Formula	Space group	Case	Functional	Result	experiment
Li3SCl	P63mc	-	HSE06 hybrid DFT	theoretical minimum direct band gap 5.06 eV	-
Ga(OH)3·H2O	Pc	no spin	r2SCAN+U+rVV10	atomic volume 6.7 A^3/atom	-
indium(I) chloride	Cmcm	-	HSE06 hybrid DFT	theoretical minimum direct band gap 1.57 eV	-
thallium(III) fluoride	Pnma	-	r2SCAN meta-GGA	net spin moment 0.00 μB per atom	-
CdGe2O5	P-1	-	HSE06 hybrid DFT	E_f -1.57 eV/atom	-
C3H2S3	P1	-	HSE06 hybrid DFT	theoretical minimum direct band gap 2.46 eV	-
barium tritelluride	P-42_1m	-	r2SCAN meta-GGA	atomic volume 36.2 A^3/atom	-
Cs2AgBSe4	P-1	-	r2SCAN+rVV10	mass per unit volume 4.07 g/cc; E_compound − E_competing phases 65 meV atom⁻¹; E_coh 3.43 eV/atom	-
Ho3Mg3CuAu2H3	P-62m	-	r2SCAN meta-GGA	mass per unit volume 8.64 g/cc; DOS at the Fermi level 0.485 per eV per atom	-
Rb2NiP2	Cmcm	-	r2SCAN meta-GGA	r2SCAN high-frequency relative permittivity 6.74	-
CaBeGe	P4/nmm	-	DFT (PBE)	theoretical band gap 0.00 eV	-
Ag2TeSe2S	Cc	-	HSEsol	theoretical band gap 1.73 eV	-
RbLu2OF5	P3m1	-	HSE06 hybrid DFT	theoretical minimum direct band gap 7.16 eV	-
Pd7Ga3	C2/m	-	DFT (PBE)	modulus of rigidity (G) 51 GPa; modulus of elasticity 137 GPa	-
beryllium aluminate	Fd-3m	-	r2SCAN meta-GGA	atomic volume 8.1 A^3/atom	BeAl2O4 (Pnma): volume 8.16 Å³/atom (diffraction)
ThV2Ge2	I4/mmm	-	r2SCAN meta-GGA	maximum local moment m_max 1.54 Bohr magnetons; saturation magnetization 0.00 T; magnitude of the spin polarization at the Fermi level 0.0 %; energy gain of the FM state over the most stable alternative spin configuration -62.2 meV per magnetic atom	-